Computed values

Task: estimate the r²SCAN result for K<sub>3</sub>Nb<sub>2</sub>V<sub>3</sub>O<sub>14</sub> (space group P31m).
Answer: cell volume per atom 14.0 A^3/atom

Q: What does r2SCAN+U give for dilithium nickel tetrafluoride (Li<sub>2</sub>NiF<sub>4</sub>) (space group Imma)?
A: The cell volume per atom is 10.1 A^3/atom.

Task: estimate the r2SCAN+rVV10 result for NaGa5Ge (space group P4/nmm).
Answer: cell volume per atom 19.1 A^3/atom

Q: What does r2SCAN+rVV10 give for disilver fluoride (Ag<sub>2</sub>F) (space group I4/mmm)?
A: The cell volume per atom is 14.3 A^3/atom.
In the lab, Ag2F (P-3m1) shows a volume of 14.56 Å³/atom (diffraction).

Q: What does GGA-PBEsol give for Ge3N4 (space group I-43d)?
A: The cell volume per atom is 11.3 A^3/atom.

Q: What does HSE06+D3 give for thorium nitride iodide (ThNI) (space group P4/nmm)?
A: The cell volume per atom is 24.5 A^3/atom.

Task: estimate the r²SCAN result for Ti<sub>2</sub>B (space group Cmcm).
Answer: cell volume per atom 13.0 A^3/atom

Q: What does r²SCAN give for LaRh<sub>2</sub>P<sub>2</sub> (space group P4/nmm)?
A: The cell volume per atom is 17.0 A^3/atom.

Task: estimate the GGA-PBE result for LuYHg<sub>2</sub> (space group Fm-3m).
Answer: cell volume per atom 25.2 A^3/atom

Task: estimate the r²SCAN result for K2S2O5 (space group P21/m).
Answer: cell volume per atom 17.6 A^3/atom
As measured, it has a volume of 17.50 Å³/atom (diffraction).

Q: What does GGA-PBEsol give for lithium sulphate (Li<sub>2</sub>SO<sub>4</sub>) (space group I-42m)?
A: The cell volume per atom is 11.6 A^3/atom.
Experimentally, Li2SO4 (P21/c) has a volume of 11.70 Å³/atom (diffraction).

Q: What does rev-vdW-DF2 give for Cs4Br3F2 (space group P-1)?
A: The cell volume per atom is 34.1 A^3/atom.

Q: What does r2SCAN+D4 give for 4H-gallium(II) selenide?
A: The cell volume per atom is 24.7 A^3/atom.
Measurements on GaSe (P63mc) find a volume of 24.41 Å³/atom (diffraction).

Q: What does r²SCAN give for perovskite SrPdH<sub>3</sub>?
A: The cell volume per atom is 11.2 A^3/atom.

Q: What does r²SCAN give for Nb<sub>3</sub>Ru (space group Fm-3m)?
A: The cell volume per atom is 16.6 A^3/atom.

Q: What does r2SCAN+rVV10 give for Li2VO2N (space group Imm2)?
A: The cell volume per atom is 10.6 A^3/atom.

Q: What does BEEF-vdW give for YbGaSn (space group P6<sub>3</sub>/mmc)?
A: The cell volume per atom is 26.1 A^3/atom.

Q: What does GGA-PBEsol give for Pt<sub>4</sub>ZnGaSi (space group P4/mmm)?
A: The cell volume per atom is 14.8 A^3/atom.

Q: What does r2SCAN+rVV10 give for rocksalt palladium monohydride?
A: The cell volume per atom is 8.5 A^3/atom.
As measured, it has a volume of 8.12 Å³/atom (diffraction).

Task: estimate the r2SCAN+D4 result for CuAl<sub>2</sub>Se<sub>3</sub>Br<sub>2</sub> (space group P-3m1).
Answer: cell volume per atom 25.8 A^3/atom

Q: What does r²SCAN give for Nb<sub>2</sub>SbH<sub>2</sub>Te<sub>3</sub> (space group Pm)?
A: The cell volume per atom is 21.3 A^3/atom.

Task: estimate the r2SCAN+rVV10 result for NaYSe<sub>2</sub> (space group R-3m).
Answer: cell volume per atom 25.2 A^3/atom

Task: estimate the r²SCAN result for MgAl2 (space group Immm).
Answer: cell volume per atom 18.0 A^3/atom

Task: estimate the r²SCAN result for Li5Nb5W3O24 (space group P1).
Answer: cell volume per atom 11.4 A^3/atom

Task: estimate the r²SCAN result for Mo<sub>2</sub>ReAlSi<sub>3</sub>B<sub>2</sub> (space group Amm2).
Answer: cell volume per atom 11.8 A^3/atom

Q: What does r²SCAN give for CaThN<sub>2</sub> (space group R-3m)?
A: The cell volume per atom is 16.8 A^3/atom.

Q: What does r2SCAN+rVV10 give for K<sub>2</sub>SrCl<sub>4</sub> (space group I-42d)?
A: The cell volume per atom is 26.7 A^3/atom.

Task: estimate the r2SCAN+rVV10 result for BaSbSe2I (space group Pnma).
Answer: cell volume per atom 33.2 A^3/atom

Task: estimate the r²SCAN result for Ca2InS2Br3 (space group C2/m).
Answer: cell volume per atom 31.2 A^3/atom

Task: estimate the r2SCAN+rVV10 result for Tl2ZnBr4 (space group Pnma).
Answer: cell volume per atom 32.3 A^3/atom

Task: estimate the r²SCAN result for LiBO2 (space group Cmc21).
Answer: cell volume per atom 9.5 A^3/atom
Measurements on LiBO2 (P21/c) find a volume of 9.26 Å³/atom (diffraction).

Q: What does r²SCAN give for BaMgBiH (space group P3m1)?
A: The cell volume per atom is 26.9 A^3/atom.